Simulation summary

At the WC level, NiCuSn2 (P-3m1) shows a computed E_gap of 0.00 eV.

At the PET-OMat-S (machine-learned potential) level, α-cesium fluorosulfinate (No. 62) (biaxially strained by -1% in the (001) plane) shows a mean atomic volume of 23.7 Å3/atom.

At the rev-vdW-DF2 level, Pb1 S1 Se1 Zn1 (No. 186) (with the lattice vectors of PbCdSSe) shows a computed Eg^dir of 0.907 eV.

According to DFT-PBE, Ga6 Li1 Pd1 (No. 123) has a mass density of 5.814 g/cm^3, a nearest-neighbor distance averaged over all atoms of 2.631 Å, a lattice parameter a of 4.092 Å, a lattice parameter c of 9.068 Å and a Li-site bond length averaged over the 16 nearest neighbours of 3.365 Å.

According to LAK, Mo1 N2 Nb1 (No. 164) has a density of states N(E) averaged over approximately EF ± 0.2 eV of 0.375 states/eV per atom and an average Fermi velocity of 6.274 10⁵ m/s.

In the lab, unstrained La2O3 (P-3m1) shows a density of 6.51 g/cm³ (theoretical full density). In the lab, unstrained La2O3 (hexagonal, P-3m1) shows a = 3.937, c = 6.13 Å. At the DFT-PBEsol level, hexagonal La2O3 (P-3m1) (+3% uniaxial strain along [11-20]) shows a lattice parameter a of 3.887 Å, a lattice parameter c of 5.996 Å, a mass density of 6.746 g/cm^3, a nearest-neighbor distance averaged over all atoms of 2.405 Å, a min. La–1NN distance of 2.357 Å and a maximum first-shell La–neighbour separation r_max of 2.761 Å.

In experiments on Ni (Fm-3m), the ordered moment is 0.6 μB (for Ni, reduced to saturation at 0 K). At the DFT-PBE level, Ni (nickel) (magnetic ordering: ferromagnetic) shows a density of states N(E) averaged over approximately EF ± 0.4 eV of 1.448 states/eV per atom, a spin polarization near EF of -65.23 % and a largest local spin magnetic moment μ_spin of 0.657 μ_B.

At the DFT-PBEsol level, Al4 Ni3 Pt1 (No. 123) (biaxially strained by +1% in the (100) plane) shows a density of states N(E) averaged over approximately EF ± 0.2 eV of 0.406 states/eV per atom.

At the DFT-r2SCAN level, Ag1 Al1 Cu1 Pt1 (No. 47) (+0.5% axial strain in the [010] direction) shows a density of states N(E) averaged over approximately EF ± 0.2 eV of 0.341 states/eV per atom, an average Fermi velocity of 7.783 10⁵ m/s, a strain energy Es of 0.056 meV per atom and an axial stress under uniaxial loading (tensile positive) of 0.304 GPa.

According to DFT-PBEsol, CrMn2Si (Fm-3m) has a mean atomic volume of 10.6 Å3/atom.

At the HSE06@PBE level, NaLi7O4 (P-43m) shows a computed Eg^dir of 6.051 eV.

In the lab, GaAs (F-43m) shows a band gap of 1.4 eV (zincblende). At the DFT-HSE06 level, GaAs (gallium monoarsenide) shows a computed Eg^dir of 0.915 eV.

At the revTPSS level, C2 Hf1 W1 (No. 166) shows a density of states N(E) averaged over approximately EF ± 0.2 eV of 0.273 states/eV per atom and an average Fermi velocity of 6.235 10⁵ m/s.

As measured, unstrained InP (zinc blende, F-43m) has a highest zone-centre phonon of 302 cm⁻¹ (confocal micro-Raman). At the PET-OMat-S (machine-learned potential) level, WZ indium monophosphide (+3% axial strain in the [0001] direction) (remark: without LO-TO splitting) shows an ω_max(Γ) of 299 1/cm.

According to DFT-PBEsol, Al4 Co1 Ni3 (No. 229) (biaxially strained by -1% in the (001) plane) has a mean atomic volume of 11.6 Å3/atom.

According to PET-OMAD-S (machine-learned potential), Al1 La2 O6 Ru1 (No. 123) has a mean atomic volume of 11.6 Å3/atom.

According to revPBE, a sheet of WTe₂ (tungsten(IV) telluride) has a lowest zone-center optical phonon frequency (negative if imaginary) of 117.5 1/cm.

According to DFT-PBE, O5 V1 W1 (No. 107) (at p = 5 GPa) has a density of states N(E) averaged over approximately EF ± 0.2 eV of 0.305 states/eV per atom.

At the GLLB-SC level, ordered Ga₀.₄Al₀.₆Sb (No. 8) (biaxially strained by -1.5% in the (001) plane) shows a me* of 0.17 m_e.

According to DFT-PBE, H3 Ru1 (No. 167) has a mean atomic volume of 6.5 Å3/atom.

As measured, unstrained NiTiO3 (R-3) has a saturation moment per atom of 0.446 μB (in a saturating field, 1.5 K, pulsed-field magnetisation). According to DFT-PBE, ilmenite NiTiO3 (R-3) (-1.2% uniaxial strain along [1-100]) has a net spin moment of 0.40 μ_B/atom.

According to DFT-PBEsol, L12 PdAu₃ (No. 221) has a bulk modulus B0 of 180 GPa.

According to WC, hexagonal antiperovskite LiBa₃N (remark: doubtful: it includes the strain energy of another functional's geometry) has a formation enthalpy of -0.32 eV/atom.

At the DFT-PBE level, Cs1 Fe1 Te2 (No. 15) shows a formation enthalpy of -0.52 eV/atom.

Experiment gives unstrained LiCl (Fm-3m) a static permittivity of 11.95. At the DFT-PBEsol level, wurtzite lithium chloride ([0001]–[112̄0] shear strain: +4.5%) shows an εs of 4.6.

According to DFT-PBE, P2 Pt1 Zr1 (No. 129) has a formation enthalpy of -0.78 eV/atom.

According to MACE-MPA-0 (machine-learned potential), C1 N1 Ta1 W1 (No. 25) has a bulk modulus B0 of 360 GPa.

At the HSE06@PBE level, K₂Se₃ (dipotassium triselenide) (No. 62) (with the lattice vectors of K₂Te₃) shows a computed Eg^dir of 1.970 eV.

According to DFT-r2SCAN, Cr1 Ge2 Si2 W1 (No. 38) has a mean atomic volume of 13.5 Å3/atom.

At the DFT-PBEsol level, HgCr₂S₄ (mercury thiochromite) (No. 227) (-2% axial strain in the [001] direction) shows a mean atomic volume of 18.7 Å3/atom.

At the DFT-PBE level, Mg1 O10 Sr4 Zr3 (No. 119) (with the lattice vectors of Sr₄MgTi₃O₁₀) (remark: doubtful: the average over energy may be far from the value at the Fermi level itself, and can even change the other way) shows a density of states N(E) averaged over approximately EF ± 0.4 eV of 0.247 states/eV per atom.

According to DFT-PBE, a sheet of Hf4 Pt1 S8 Se1 Te1 (+1.5% equibiaxial in-plane strain) has a nearest-neighbor distance averaged over all atoms of 2.544 Å, a distance between the outermost atomic planes of 3.548 Å, a min. Se–1NN distance of 2.656 Å and a maximum first-shell Se–neighbour separation r_max of 2.729 Å.